| Compound | Symmetry | Case | Theory | Remark | Result | experiment |
|---|---|---|---|---|---|---|
| MgCd4Te2Se3 | P1 | - | PBEsol | - | formation energy -0.6 eV per atom | - |
| Zn2Sn3O8 | C2/m, No. 12 | - | SOGGA | doubtful: it includes the strain energy of another functional's geometry | formation energy -1.6 eV per atom | - |
| BaNiGe | P4/nmm, No. 129 | - | MACE-MPA-0 (machine-learned potential) | - | volume 28 Å³ per atom | BaNiGe (Pnma): volume = 25.03 Å³/atom (293 K, diffraction) |
| HfAsP | P4/nmm, No. 129 | - | TM | - | volume 17 Å³ per atom | - |
| Y2AsTe | R-3m, No. 166 | - | PBEsol | - | resistivity at 300 K 22 μΩ cm | - |
| Ti3HfC3N | Amm2, No. 38 | in the unit cell of Ti3NbC3N | r²SCAN+D3(BJ)-ATM+SOC | - | density of states within about 0.2 eV of the Fermi level 0.205 states/eV per atom | - |
| K2ScInO4 | P2/m, No. 10 | - | r²SCAN+D3(BJ) | - | static dielectric constant 13 | - |
| Cs2KCo3Se6 | C2/m | +2.4% biaxial strain in the (100) plane | PBEsol | - | energy relative to the unstrained cell 6.513 meV/atom; mean in-plane stress, positive in tension 1.885 GPa | - |